Calculated properties

Task: estimate the DFT (r2SCAN) result for CrSb2 in Pnnm.
Answer: formation energy from the elements -0.08 eV atom⁻¹

Measurements on SnO2 (P42/mnm) find a volume of 11.92 Å³/atom (diffraction).
Task: estimate the PBEsol, at 300 K with vibrations, on the crystal relaxed again in that result for rutile SnO2.
Answer: V/N 12.3 Å3/atom

Task: estimate the r2SCAN+rVV10 result for Rb2ZrF6 (rubidium zirconium fluoride) in P-3m1.
Answer: cohesive energy per atom 5.15 eV atom⁻¹

Task: estimate the BEEF-vdW, with its ensemble's spread result for CeB4 (cerium boride) in P4/mbm.
Answer: formation energy from the elements -0.62 eV atom⁻¹

Experiment gives NdPO4 (P21/c) a volume of 12.14 Å³/atom (diffraction).
Task: estimate the revTPSS result for NdPO4 in P2_1/c.
Answer: V/N 12.3 Å3/atom

In the lab, BiMn2O5 (Pbam) shows a bulk modulus of 138 GPa (synchrotron powder XRD in diamond anvil cell).
Task: estimate the optB86b-vdW, Reuss's bound, as under hydrostatic pressure result for mullite-type BiMn2O5.
Answer: bulk modulus B_0 145 GPa

Task: estimate the hybrid DFT (HSE06) result for rhombohedral perovskite CsGeCl3.
Answer: a 7.793 angstrom and c lattice constant 9.658 angstrom

Q: What does PBEsol+U give for inverse spinel CoGa2O4 in Imma (remark: on the crystal relaxed again in that, with a U of 3.32 eV on Co)?
A: The ion-clamped dielectric constant is 4.69.

Measurements on CuGaO2 (R-3m) find a highest zone-centre phonon of 729 cm⁻¹ (rhombohedral delafossite, Raman spectroscopy).
Q: What does DFT (r2SCAN) give for delafossite CuGaO2 in R-3m (remark: without LO-TO splitting)?
A: The highest optical phonon frequency at Γ is 726 cm^-1.

Q: What does DFT (PBEsol) give for chalcopyrite LiInTe2 in I-42d?
A: The V/N is 32.4 Å3/atom.

As measured, ZrS2 (P-3m1) has a formation enthalpy of -577.39 kJ/mol (α, 298 K).
Task: estimate the hybrid DFT (HSE06) result for 1T-ZrS2 in P-3m1.
Answer: formation energy from the elements -1.75 eV atom⁻¹

As measured, Ni2Si (Pnma) has a = 4.992, b = 3.741, c = 7.061 Å (on the paper's own axes).
Task: estimate the PBE0 result for orthorhombic Ni2Si.
Answer: a 5.100 angstrom, cell length b 3.634 angstrom and c lattice constant 6.919 angstrom

Experiment gives NaB15 (Imma) a volume of 7.92 Å³/atom (diffraction).
Q: What does SCAN give for NaB15 in Imma?
A: The V/N is 7.8 Å3/atom.

Experiment gives Bi2ZnB2O7 (Pba2) a = 10.823, b = 11.016, c = 4.884 Å (293 K, diffraction, on the paper's own axes).
Task: estimate the r2SCAN+D4 result for Bi2ZnB2O7 in Pba2.
Answer: a 10.798 angstrom, cell length b 10.954 angstrom and c lattice constant 4.896 angstrom

As measured, CoBr2 (P-3m1) has a bulk modulus of 24.9 GPa.
Task: estimate the BEEF-vdW result for CoBr2 in P-3m1.
Answer: bulk modulus B_0 17 GPa

When CaZrO3 (Pnma) is measured, the formation enthalpy is -1776 kJ/mol, or -3.682 eV/atom (powder, 298.15 K, hydrofluoric acid solution calorimetry).
Task: estimate the vdW-DF2 result for orthorhombic CaZrO3 in Pnma.
Answer: formation energy from the elements -3.69 eV atom⁻¹